Simulation summary

With HSE06, we obtain for orthorhombic Ba4Ti2PtO10 in Cmce, no. 64 a calculated smallest direct gap of 3.727 eV.
Calculations on rhombohedral NaLiSbNbS6 in R3, no. 146 with PBE0@PBE yield a calculated smallest direct gap of 2.027 eV.
Calculations on monoclinic MgH4O2Cl2 in C2/m, no. 12 (sheared by +2.25% between the [001] and [010] axes) with r2SCAN yield a calculated smallest direct gap of 6.135 eV.
With PBEsol, we obtain for InGaAl2N4 in I-4 (at 10 GPa) a calculated smallest direct gap of 2.336 eV.
In the lab, unstrained CuCl (F-43m) shows a band gap of 3.4 eV (direct). Calculations on wurtzite copper(I) chloride in P6_3mc, no. 186 (uniaxial [1-100] strain of +2%) with GW (G₀W₀@PBE) yield a calculated smallest direct gap of 1.487 eV.
With HSE06, we obtain for cubic TiGe in F-43m, no. 216 (using the SnGe cell parameters) a calculated smallest direct gap of 0.889 eV.
With HSE06, we obtain for a sheet of SnSe2 a calculated smallest direct gap of 1.873 eV.
In the lab, CaS (Fm-3m) shows a smallest direct gap of 5.34 eV. Calculations on rock-salt CaS in Fm-3m with WC yield a calculated smallest direct gap of 3.015 eV.
With PBE, we obtain for orthorhombic AgInSeS in I2_12_12_1, no. 24 (biaxially strained by +2% in the (010) plane) (remark: doubtful: the gap is so narrow that the bands may be crossed or inverted) a calculated smallest direct gap of 0.125 eV.
Calculations on cubic MgHF in F-43m, no. 216 with GW (G₀W₀@PBE) yield a calculated smallest direct gap of 7.073 eV.
With HSE06@PBE, we obtain for orthorhombic ZnSiN2 in Pna21 (+1.5% uniaxial strain along [100]) a calculated smallest direct gap of 5.181 eV.
With AM05, we obtain for Pb2HfTiO6 in Fm-3m a calculated smallest direct gap of 2.515 eV.
With LDA, we obtain for orthorhombic ordered Sn0.25Si0.75O2 in Fmm2, no. 42 a calculated smallest direct gap of 3.838 eV.
With HSE06@PBE, we obtain for cubic ordered Na0.5K1.5S in Fd-3m, no. 227 (using the NaAg3S2 cell parameters) a calculated smallest direct gap of 2.210 eV.
With GW (G₀W₀@PBE), we obtain for In2GaP3 in Imm2 (+1.6% uniaxial strain along [010]) a calculated smallest direct gap of 1.454 eV.
With HSE06@PBE, we obtain for Pb3Si3N8 in R3 (on the lattice of Ge3Si3N8) a calculated smallest direct gap of 2.567 eV.
With PBEsol0, we obtain for rhombohedral Mg2SnSiO6 in R3, no. 146 a calculated smallest direct gap of 5.822 eV.
Calculations on monoclinic NaLi3C2O6 in C2/m, no. 12 (at 8 gigapascals) with HSE06@PBE yield a calculated smallest direct gap of 6.713 eV.
Calculations on a 2D sheet of SnSSe (uniaxially strained in-plane by +1.5%, normal to a shortest lattice vector) with PW91 yield a calculated smallest direct gap of 1.351 eV.
Calculations on rhombohedral yttrium chromite in R-3c, no. 167 (biaxially strained by -1.5% in the (0001) plane) with WC+U yield a calculated smallest direct gap of 3.643 eV.
Calculations on delafossite copper aluminum oxide in R-3m, no. 166 with PBEsol+U+D3 yield a calculated smallest direct gap of 3.113 eV.
Calculations on monoclinic InAl2N3 in Cc, no. 9 with LDA yield a calculated smallest direct gap of 2.050 eV.
When unstrained LiInTe2 (tetragonal, I-42d) is measured, the band gap is 1.5 eV (direct). With PBEsol, we obtain for chalcopyrite lithium indium telluride in I-42d, no. 122 (biaxially strained by +4.5% in the (001) plane) a calculated smallest direct gap of 1.342 eV.
With r2SCAN, we obtain for monoclinic Al6Sb5As in Pm, no. 6 (uniaxially strained by +3% along [100], zero transverse strain) a calculated smallest direct gap of 0.936 eV.